{"formula": "Hf4CrN5", "sg": "R-3m", "case": "neutral Cr vacancy, 40-atom cell", "xc": "DFT (PBEsol)", "density of states within about 0.4 eV of the Fermi level [states/eV per atom]": 0.282, "spin polarisation near the Fermi level [%]": -13.76, "largest spin moment on one atom [μB]": 1.711}
{"formula": "MoIr", "sg": "P4/mmm", "case": "(110) surface, 9.7 Å film", "xc": "r2SCAN-L", "density of states within about 0.2 eV of the Fermi level [states/eV per atom]": 0.969}
{"formula": "(1 0 1)-oriented tetragonal Ti2Co2Pd surface", "sg": "P4/mbm", "case": "9.3 Å film", "xc": "r2SCAN meta-GGA", "surface energy [J/m2]": 2.32}
{"formula": "Cu2RhAl3", "sg": "P4/mmm", "xc": "rMS-RPBEl", "density of states within about 0.4 eV of the Fermi level [states/eV per atom]": 0.320}
{"formula": "ScTeI", "case": "Bi substituting for Te in a sheet, 1 in 12", "xc": "r2SCAN+rVV10", "work function [eV]": 5.41}
{"formula": "monoclinic ordered ZnSe0.375Te0.625", "sg": "Cm", "xc": "SevenNet-l3i5 (machine-learned potential)", "bulk modulus [GPa]": 48}
{"formula": "monoclinic Pd10ZnAg", "sg": "C2/m", "xc": "HISS", "volume [Å³/atom]": 15.0}
{"formula": "triclinic SrPt4ZnSb", "sg": "P-1", "case": "neutral missing Pt atom (VPt) (site 2 of 4), 42-atom cell, from the pure elements", "xc": "DFT (PBEsol)", "defect formation energy [eV]": 2.07}
{"formula": "triclinic ordered Ta0.5Nb1.5O5", "sg": "P1", "case": "neutral antisite Ta on the Nb sublattice (TaNb) (site 3 of 3), 28-atom cell", "xc": "HISS", "calculated widest gap near the Fermi level [eV]": 4.597, "calculated gap between filled and empty levels [eV]": 4.597}
{"formula": "Ca4LuB3O10", "sg": "Cm", "case": "neutral B vacancy (site 2 of 2), 36-atom cell", "xc": "DFT (PBEsol)", "net spin moment of the cell [μB]": 1, "largest spin moment on one atom [μB]": 0.330}
{"formula": "trigonal RbLiTeCl6", "sg": "P312", "xc": "PET-OMat-S (machine-learned potential)", "lowest optical phonon at the zone centre (negative if imaginary) [cm⁻¹]": 42.72}
{"formula": "Sr2CaWO6", "sg": "P21/c", "case": "Lu substituting for Sr, 1 in 8", "observed": "undoped Sr2CaWO6 (P21/c): band gap = 3.6 eV (powder, diffuse reflectance)", "xc": "r2SCAN+SOC", "calculated widest gap near the Fermi level [eV]": 3.634, "calculated gap between filled and empty levels [eV]": 0.000}
{"formula": "MgRu2Al3", "sg": "P4/mmm", "case": "Pb substituting for Mg, 1 in 9", "xc": "r2SCAN meta-GGA", "density of states within about 0.4 eV of the Fermi level [states/eV per atom]": 0.235}
{"formula": "cubic SrPb3", "sg": "Pm-3m", "observed": "SrPb3 (P4/mmm): volume = 30.84 Å³/atom (diffraction)", "xc": "SCAN", "volume [Å³/atom]": 30.9}
{"formula": "hexagonal Ti6Al2P", "sg": "P-62m", "xc": "DFT (PBEsol)", "volume [Å³/atom]": 15.9}
{"formula": "orthorhombic InBiTe", "sg": "Pnma", "xc": "DFT (PBEsol)", "calculated widest gap near the Fermi level [eV]": 0.268, "calculated gap between filled and empty levels [eV]": 0.268}